Calculated properties

We ran r2SCAN+rVV10 on chalcopyrite ZnGeP2 in I-42d (remark: the highest of several in any direction) and found that its zone-center LO phonon frequency is 406 cm-1.
We ran vdW-DF3-opt2 on rock-salt TiC in Fm-3m and found that its cell length a is 4.312 Å. In experiments on it, a = 4.324 Å (X-ray diffraction).
We ran revPBE on calcite-type CoCO3 and found that its E_f is -0.97 eV atom⁻¹. In the lab, CoCO3 (R-3c) shows a formation enthalpy of -170.8 kcal/mol (sphaerocobaltite, 298 K).
We ran SCAN on zhangpeishanite (BaClF) and found that its mean atomic volume is 23.2 Å^3/atom. Measurements on it find a volume of 23.25 Å³/atom (diffraction).
We ran vdW-DF2 on alpha-Sn and found that its aggregate shear modulus is 15.3 GPa, its effective isotropic Young modulus Y is 38.6 GPa, its effective isotropic Poisson ratio is 0.259, its elastic constant C11 is 41.2 GPa, its elastic constant C12 is 19.5 GPa and its elastic constant C13 is 19.5 GPa. Measurements on Sn (Fd-3m) find a C11 of 69 GPa (inelastic neutron scattering) and a C12 of 29.3 GPa (inelastic neutron scattering). Measurements on Sn (I41/amd) find a shear modulus of 20.8 GPa, a Young's modulus of 55 GPa (298 K) and a Poisson's ratio of 0.33 (293 K, annealed).
We ran r2SCANh on chalcopyrite LiGaTe2 and found that its E_f is -0.78 eV atom⁻¹.
When NaCl-type TmTe (explicit 4f valence electrons) is calculated with PBEsol+U, the mean atomic volume is 30.8 Å^3/atom. In the lab, it shows a volume of 27.67 Å³/atom (diffraction).
When wakefieldite (CeVO4) is calculated with r2SCAN+rVV10, the E_f is -3.26 eV atom⁻¹.
We ran r2SCAN+rVV10 on CeNiC2 in Amm2 and found that its E_f is -0.34 eV atom⁻¹.
When γ-Ag2WO4 in Fd-3m is calculated with GGA-PBE, the mean atomic volume is 15.2 Å^3/atom.
When Ni3B in Pnma is calculated with r2SCAN meta-GGA, the cell length a is 5.146 Å, the cell length b is 6.566 Å and the unit-cell edge length c is 4.350 Å. Measurements on it find a = 5.227, b = 6.613, c = 4.39 Å (powder XRD, on the paper's own axes).
We ran HSE06+D3 on RbH2PO4 in I-42d and found that its theoretical VBM–CBM gap is 7.47 eV.